BaCa2Te3 (P-3m1), at 300 K; r2SCAN+rVV10; phonon thermal conductivity (κph) 4.2 W/m-K; lattice contribution to thermal conductivity in the isotopically pure limit 4.4 W/m-K; lattice thermal conductivity at a crystallite size of 100 nm 2.9 W/m-K; lattice thermal diffusivity 3.7 mm²/s; CV/V 1.14 MJ/(m³ K); heat-capacity-weighted mean anharmonic linewidth relative to frequency (%) 1.4
Ca3Cr3N5 (P-1), at 600 K; r²SCAN; lattice thermal conductivity (κl) along [100] 1.9 W/m-K; lattice thermal conductivity along the b axis 1.8 W/m-K; κL,c 1.9 W/m-K
Ca₂ScTaO₆ (calcium scandium tantalum oxide) (P2₁/m), 600 K; r²SCAN; phonon thermal conductivity (κph) 2.5 W/m-K; lattice contribution to thermal conductivity in the isotopically pure limit 2.5 W/m-K; lattice thermal conductivity at a crystallite size of 100 nm 2.2 W/m-K; lattice thermal diffusivity 0.78 mm²/s; CV/V 3.17 MJ/(m³ K); heat-capacity-weighted mean anharmonic linewidth relative to frequency (%) 5.4
FeAlO(PO₄) (P2₁/c), 300 K; r2SCAN+U; phonon thermal conductivity (κph) 6.3 W/m-K; lattice contribution to thermal conductivity in the isotopically pure limit 6.3 W/m-K; lattice thermal conductivity at a crystallite size of 100 nm 3.9 W/m-K; lattice thermal diffusivity 3.0 mm²/s; CV/V 2.10 MJ/(m³ K); heat-capacity-weighted mean anharmonic linewidth relative to frequency (%) 1.6
beta-tantalum (P4̄2₁m), 600 K; r²SCAN (remark: metallic, and in good metals electrons carry most of the heat; by r2SCAN, their part is 3.7 W/(m K) at 300 K; the lattice part leaves out scattering by electrons, so may be too high); phonon thermal conductivity (κph) 4.1 W/m-K; lattice contribution to thermal conductivity in the isotopically pure limit 4.1 W/m-K; lattice thermal conductivity at a crystallite size of 100 nm 3.2 W/m-K; lattice thermal diffusivity 1.9 mm²/s; CV/V 2.23 MJ/(m³ K); heat-capacity-weighted mean anharmonic linewidth relative to frequency (%) 0.79
MgPdO₃ (magnesium palladium oxide) (R3c), 300 K; r²SCAN; lattice thermal conductivity (κl) along [100] 34 W/m-K; lattice thermal conductivity along the b axis 34 W/m-K; κL,c 42 W/m-K
BiNiIO₆ (P3̄1c), 600 K; r²SCAN; lattice thermal conductivity (κl) along [100] 2.7 W/m-K; lattice thermal conductivity along the b axis 2.7 W/m-K; κL,c 2.3 W/m-K
Fe₂TaTe₃ (iron tantalum telluride) (P2₁/m), 600 K; r2SCAN+rVV10 (remark: metallic, and in good metals electrons carry most of the heat; the lattice part leaves out scattering by electrons, so may be too high); lattice thermal conductivity (κl) along [100] 0.74 W/m-K; lattice thermal conductivity along the b axis 1.8 W/m-K; κL,c 1.2 W/m-K
BaSrNF (R3m), 300 K; r²SCAN; phonon thermal conductivity (κph) 2.9 W/m-K; lattice contribution to thermal conductivity in the isotopically pure limit 2.9 W/m-K; lattice thermal conductivity at a crystallite size of 100 nm 2.4 W/m-K; lattice thermal diffusivity 1.5 mm²/s; CV/V 1.86 MJ/(m³ K); heat-capacity-weighted mean anharmonic linewidth relative to frequency (%) 5.8
Cu₂ZnGeTe₄ (I4̄), 300 K; r2SCAN+rVV10; phonon thermal conductivity (κph) 10 W/m-K; lattice contribution to thermal conductivity in the isotopically pure limit 11 W/m-K; lattice thermal conductivity at a crystallite size of 100 nm 4.4 W/m-K; lattice thermal diffusivity 6.9 mm²/s; CV/V 1.49 MJ/(m³ K); heat-capacity-weighted mean anharmonic linewidth relative to frequency (%) 1.1; vs experiment: thermal conductivity = 3.8 W/(m K) (295 K, less the electrons' part, lattice part)
copper(II) arsenate (P1̄), 300 K; r²SCAN; lattice thermal conductivity (κl) along [100] 8.0 W/m-K; lattice thermal conductivity along the b axis 4.2 W/m-K; κL,c 7.5 W/m-K
KNiP₃O₉ (R3), 600 K; r2SCAN+U; lattice thermal conductivity (κl) along [100] 1.4 W/m-K; lattice thermal conductivity along the b axis 1.4 W/m-K; κL,c 2.6 W/m-K